At the DFT-r2SCAN level, Pd4In3Sn2Sb [P3m1] shows a volume per atom of 21.4 Å³ per atom.
At the DFT-PBEsol level, Pd2Mn [Cmcm, no. 63] (same cell size and shape as MnFe2) shows a polycrystalline longitudinal elastic wave velocity vl of 8.399 km/s, a shear sound speed (polycrystalline) of 3.712 km/s and an elastic-constant Debye temperature TD of 579.7 K.
At the MVS level, C5H9NSe3S [P1] (remark: doubtful) shows an orientationally averaged effective hole mass (harmonic average) of 7.972 m0.
At the DFT-HSE06 level, Zn4As3P5 [P1] shows a calculated Eg of 2.02 eV.
At the DFT-HSE06 level, BaB2HfO6 [R-3, no. 148] shows a calculated Eg of 6.65 eV.
At the MACE-MPA-0 (machine-learned potential) level, Al2Fe3B2 [Cmmm, no. 65] (remark: without LO-TO splitting) shows an ω_max(Γ) of 869 cm⁻¹.
According to r2SCAN+D3(BJ), C32H16O6 [P2_1/c, no. 14] (pressure: 3 GPa) (remark: without LO-TO splitting) has an ω_max(Γ) of 3257 cm⁻¹.
According to DFT-HSE06, OsPbF6 [R-3m, no. 166] has an enthalpy of formation of -2.03 eV atom⁻¹.
At the HLE17 level, GaInAl4P4As2 [Cm, no. 8] (uniaxial [001] strain of +4.5%) shows an orientationally averaged effective hole mass (harmonic average) of 0.286 m0.
At the DFT-PBEsol level, FeLa2Te [R-3m, no. 166] (same cell size and shape as La2GaTe) shows a polycrystalline longitudinal elastic wave velocity vl of 2.711 km/s, a shear sound speed (polycrystalline) of 1.207 km/s and an elastic-constant Debye temperature TD of 128.7 K.
According to r2SCAN+rVV10, InZr2N [P6_3/mmc, no. 194] (-1.6% isotropic strain within the (0001) plane) has a volume per atom of 17.0 Å³ per atom.
At the DFT-HSE06 level, YVS4 [I41/a] shows a crystal density of 3.449 g/cm³, a mean nearest-neighbor separation of 2.257 Å, an a-axis length of 6.069 Å, a unit-cell edge length c of 14.02 Å and a mean distance between the S site and its first-shell neighbors of 2.145 Å.
At the DFT-HSE06 level, TiNb2Al [P42/mmc] shows a volume per atom of 17.0 Å³ per atom.
At the revTPSS level, BaTiSb2 [Cmcm] shows a calculated Eg of 0.00 eV.
According to MACE-MPA-0+D3(BJ) (machine-learned potential), Mg3Hg2SeTe4 [R3m] (+1% biaxial strain in the (0001) plane) has an E_strain of 1.514 meV per atom and a direction-averaged in-plane stress σip (positive for tension) of 0.730 GPa.
At the MACE-MPA-0 (machine-learned potential) level, ZrCoMnSi2 [I-4m2, no. 119] shows an enthalpy of formation of -0.70 eV atom⁻¹.
According to DFT-r2SCAN, VTaNb2Ge2 [Immm, no. 71] (same cell size and shape as Zr2TaVGe2) has an incompressibility of 127 GPa.
In the lab, Ca3SiO5 (phase not stated) shows a formation enthalpy of -2929.2 kJ/mol (single crystal, 298 K). At the SevenNet-0 (machine-learned potential) level, Ca3SiO5 [I4/mcm] shows an enthalpy of formation of -3.00 eV atom⁻¹.
According to DFT-PBEsol, Ni5Pt [P-62m, no. 189] has a crystal density of 11.99 g/cm³, a mean nearest-neighbor separation of 2.497 Å, an a-axis length of 4.360 Å, a unit-cell edge length c of 4.112 Å and an avg. NN distance at the Pt site (12 neighbors) of 2.529 Å.
As measured, HgI (I4/mmm) has a band gap of 2.37 eV (at 300 K, by optical absorption, on a single crystal). At the DD-RSH-CAM level, HgI [I4/mmm, no. 139] shows a calculated Eg of 2.61 eV.
According to DFT-r2SCAN, ordered In0.6Al0.4Sb0.6As0.4 [Cm, no. 8] (pressure: 0.5 GPa) has a calculated Eg of 0.55 eV.
At the DFT-HSE06 level, LaCuO3 [Pm-3m] (at 8 GPa) shows a calculated Eg of 0.00 eV.
At the DFT-PBEsol level, Bi3Ga4Sb [I4mm, no. 107] (same cell size and shape as In4Bi3Sb) shows a calculated Eg of 0.00 eV.
According to DFT-PBEsol, IrBa2S6 [Fm-3m, no. 225] has a calculated Eg of 0.00 eV.